Simulation summary

Calculations on MgTe (R3m) with r²SCAN+D3(BJ) yield a theoretical largest energy gap near the Fermi level of 3.143 eV and a theoretical energy gap between occupied and unoccupied states of 3.143 eV. When MgTe (F-43m) is measured, the band gap is 3.6 eV.

Calculations on monoclinic Mg3AlPb11S15 (No. 8) with MS-B86bl yield a theoretical largest energy gap near the Fermi level of 0.766 eV and a theoretical energy gap between occupied and unoccupied states of 0.000 eV.